Q: What does PBEsol give for Sc3ZnAl3Si2 (10-10) [P-62m] (d_slab = 17.4 Å)?
A: The calculated bandgap energy is 0.00 eV.

Experimentally, LiOsF6 (R-3) has a = 5.106, c = 13.611 Å (299 K, synchrotron powder XRD).
Task: estimate the HSE06 result for LiOsF6 [R-3].
Answer: unit cell dimension a 5.352 Å, c-axis lattice parameter 13.58 Å, ρ 4.602 g/cm³, average nearest-neighbor distance 1.898 Å and shortest interatomic contact 1.877 Å

Q: What does PBEsol give for Nb2MnRu3 [P4/mmm]?
A: The N(E) within ~0.4 eV of EF is 0.772 states/eV per atom, the spin polarisation in the vicinity of the Fermi level is 12.41 % and the maximum site-projected spin moment is 3.516 μ_B.

Q: What does optPBE-vdW give for MgHgI2 [R-3m]?
A: The CBM effective mass is 0.45 m0.

Q: What does PET-OMAD-S (machine-learned potential) give for SrAuSbSe3 [P21/m]?
A: The polycrystalline shear modulus in the Voigt-Reuss-Hill approximation is 19.04 GPa, the Young's modulus (Voigt–Reuss–Hill average) is 49.99 GPa, the Poisson's ratio (Voigt–Reuss–Hill average) is 0.313, the aggregate compressional wave velocity VP is 3.127 km s⁻¹, the shear sound speed (polycrystalline) is 1.632 km s⁻¹ and the Debye temperature from elastic constants is 186.2 K.

Q: What does LDA give for Bi replacing Ge (site 1 of 7) in Sn5Ge7 [P3m1] (1 of 21 replaced) (remark: doubtful: it includes the strain energy of another functional's geometry)?
A: The energy of substitution is 0.46 eV.

Q: What does PBEsol give for Ni replacing Cu (6-fold site) in Co3Cu3S8 [R-3m] (1 of 6 replaced)?
A: The energy of substitution is -1.22 eV.

Q: What does HSE06+D3(BJ) give for MoReSe4 [Pmmn] (remark: doubtful: it includes the strain energy of another functional's geometry)?
A: The ΔEf is -0.44 eV atom⁻¹.

Task: estimate the HSE06 result for CoPd2Pt2Ni4 [Imm2].
Answer: magnetization M 0.82 Bohr magnetons per atom

Task: estimate the PBEsol result for AgCoF4 [Cmmm] (remark: not the ground state; without LO-TO splitting).
Answer: top zone-centre optical mode 521 cm-1

Task: estimate the PBEsol result for Sb substituting for Te in CuAlSeTe [Cc] (1 in 8).
Answer: energy of substitution 1.24 eV

Task: estimate the r2SCAN+SOC result for Ga replacing Al in PdNi4AlP [P4/mmm] (1 of 4 replaced).
Answer: N(E) within ~0.4 eV of EF 0.282 states/eV per atom